Calculated properties

When trigonal AsGa3InSb3 (P3m1, no. 156) is calculated with r2SCAN, the formation enthalpy is -0.22 eV atom⁻¹.

We ran HSE06 on NbW5Mo (Fmm2) (+1% biaxial strain in the (010) plane) and found that its near-Fermi-level density of states (DOS, window half-width ≈ 0.2 eV) is 0.331 states/eV per atom.

We ran PBEsol+U on tetragonal OSeZn2 (P-4m2, no. 115) and found that its bulk modulus B0 is 97 GPa.

When orthorhombic HgNa (Pmma, no. 51) (at 4 GPa, starting from the Pmma phase) is calculated with r2SCAN, the average volume per atom is 21.6 Å3/atom. In the lab, HgNa (Cmcm) at ambient pressure shows a volume of 25.26 Å³/atom (diffraction).

When monoclinic Cu2HfS8Zr2 (C2/m, no. 12) is calculated with PBEsol, the average volume per atom is 19.4 Å3/atom.

When orthorhombic Al2FeLa3O9 (Cmmm, no. 65) (uniaxial strain ε = -1.6% along [010]) is calculated with r2SCAN, the maximum local spin moment is 4.123 Bohr magnetons, the energy relative to the unstrained structure is 3.139 meV/atom and the σ_uniaxial (tensile > 0) is -5.411 GPa.

When MoSi2-type PdZr2 (I4/mmm, no. 139) is calculated with vdW-DF2, the near-Fermi-level density of states (DOS, window half-width ≈ 0.2 eV) is 0.863 states/eV per atom and the mean carrier speed at the Fermi energy is 3.390 10⁵ m/s.

We ran r2SCAN on Ni4CuIn5 (P3m1) and found that its average volume per atom is 16.9 Å3/atom.

We ran TM on orthorhombic Au3La4Ru (Pmm2, no. 25) (remark: doubtful: it includes the strain energy of another functional's geometry) and found that its formation enthalpy is -0.54 eV atom⁻¹.

When orthorhombic PtRu2W (Amm2, no. 38) (-1% (001) biaxial strain) is calculated with HSE06, the near-Fermi-level density of states (DOS, window half-width ≈ 0.2 eV) is 0.431 states/eV per atom.

We ran PBEsol on tetragonal Cu3HfMn2 (P4/mmm, no. 123) (lattice fixed to that of HfMn2Zn3) and found that its mean nearest-neighbour distance is 2.617 angstrom and its first-shell ⟨d⟩ at the Cu site is 2.794 angstrom.

When orthorhombic Cd2PbSe4Sn (Fmmm, no. 69) is calculated with PBEsol, the average volume per atom is 24.8 Å3/atom.